revPBE gives BaNd2Ti3O10 (No. 11) (remark: of the electrons alone, at long wavelengths) a refraction index of 2.30 and a linear birefringence of 0.127.
HSE06 gives K2Au2SnS4 (P-1) (on the r2SCAN+rVV10 structure) a calculated E_gap of 2.68 eV. Experimentally, K2Au2SnS4 (P-1) has a band gap of 2.75 eV (triclinic).
optB86b-vdW gives L21 Fe2VSn an atomic volume of 13.3 Å³ per atom. In experiments on Fe2VSn (Fm-3m), the volume is 13.23 Å³/atom (diffraction).
B3LYP predicts that rutile tin dioxide has a bulk modulus B of 193 GPa. In experiments on it, the bulk modulus is 212.3 GPa (cassiterite (rutile structure), 298 K, adiabatic).
PBE predicts that PdCrO2 delafossite has an effective isotropic shear modulus μ of 63.4 GPa, an isotropic Young's modulus of 169 GPa, an orientation-averaged Poisson's ratio of 0.332, a second-order elastic constant C11 of 216 GPa, a second-order elastic constant C12 of 94.0 GPa and a second-order elastic constant C13 of 135 GPa.
r2SCAN+D3 predicts that CsSmGeSe4 (No. 19) has a cell length a of 6.728 angstrom, a unit cell dimension b of 7.079 angstrom and a c-axis length of 18.296 angstrom. Measurements on it find a = 6.707, b = 7.067, c = 18.334 Å (298 K, diffraction, on the paper's own axes).
BLYP predicts that Nd3Te4 (No. 220) has an atomic volume of 33.5 Å³ per atom. In experiments on it, the volume is 29.95 Å³/atom (diffraction).
r2SCAN gives Sc2Co (I4/mcm) a local spin moment on Co of 0.00 Bohr magnetons.
r2SCAN gives cubic Laves phase LuAl2 (Fd-3m) an atomic volume of 19.0 Å³ per atom.
revTPSS predicts that HfAg (No. 129) has a formation energy from the elements of -0.14 eV per atom.
rev-vdW-DF2 predicts that Cs2ZnGe3Te8 (No. 19) has a formation energy from the elements of -0.39 eV per atom.
rev-vdW-DF2 gives hexagonal rhenium diboride (No. 194) an atomic volume of 9.1 Å³ per atom. Experimentally, it has a volume of 9.08 Å³/atom (diffraction).
BLYP predicts that Ti2CS MAX phase has an effective isotropic shear modulus μ of 118 GPa, an isotropic Young's modulus of 284 GPa, an orientation-averaged Poisson's ratio of 0.206, a second-order elastic constant C11 of 302 GPa, a second-order elastic constant C12 of 87.9 GPa and a second-order elastic constant C13 of 86.7 GPa. In the lab, it shows a shear modulus of 125 GPa (hexagonal 211 MAX phase, ceramic, 300 K, ultrasonic echo-pulse), a Young's modulus of 290 GPa (211 MAX phase) and a Poisson's ratio of 0.16 (ultrasonic pulse-echo sound velocities).
r2SCAN+D3 gives RbCaF3 (Pm-3m) a formation energy from the elements of -3.76 eV per atom.
r2SCAN+rVV10 predicts that CaCl2-type CaBr2 (Pnnm) has a formation energy from the elements of -2.29 eV per atom. In experiments on it, the formation enthalpy is -683.2 kJ/mol (single crystal, 298.15 K, solution calorimetry).
PBEsol with its own U and V predicts that orthorhombic silver chromate (geometry optimized with r2SCAN) has a calculated E_gap of 1.71 eV. Experimentally, it has a band gap of 1.76 eV (orthorhombic, powder, UV-vis diffuse reflectance).
LDA gives RbTi2(PO4)3 (R-3c) a second-order elastic constant C33 of 239 GPa, a second-order elastic constant C44 of 85.2 GPa and a second-order elastic constant C66 of 50.3 GPa.
r2SCANh predicts that livingstonite HgSb4S8 has a calculated minimum vertical gap between the valence and conduction bands of 2.49 eV.
r2SCAN predicts that CuNb3O8 (No. 14) has a binding energy per atom relative to free atoms of 6.38 eV per atom.
SCAN gives potassium metasilicate (No. 14) a cell length a of 6.238 angstrom, a unit cell dimension b of 12.709 angstrom, a c-axis length of 15.679 angstrom and an angle between the a and c axes of 107.25 deg.
MS2 predicts that lutetium nitride (No. 225) has a cell length a of 4.733 angstrom. Experimentally, it has a = 4.766 Å (rock-salt).
PBEsol gives YAuGe (No. 186) a longitudinal sound velocity of 4.23 km/s, a shear wave velocity of 2.32 km/s and a ΘD of 282 K. As measured, YAuGe (P63mc) has a Debye temperature of 289 K (calorimetric, T^3 term of the low-temperature specific heat).
BLYP gives antimony sulfobromide (No. 62) (remark: it relaxed far from the starting structure) a formation energy from the elements of -0.43 eV per atom.
optB86b-vdW predicts that vacancy-ordered double perovskite cesium tin(IV) iodide (remark: without LO-TO splitting) has a highest phonon wavenumber at q = 0 (without LO–TO splitting) of 154 1/cm.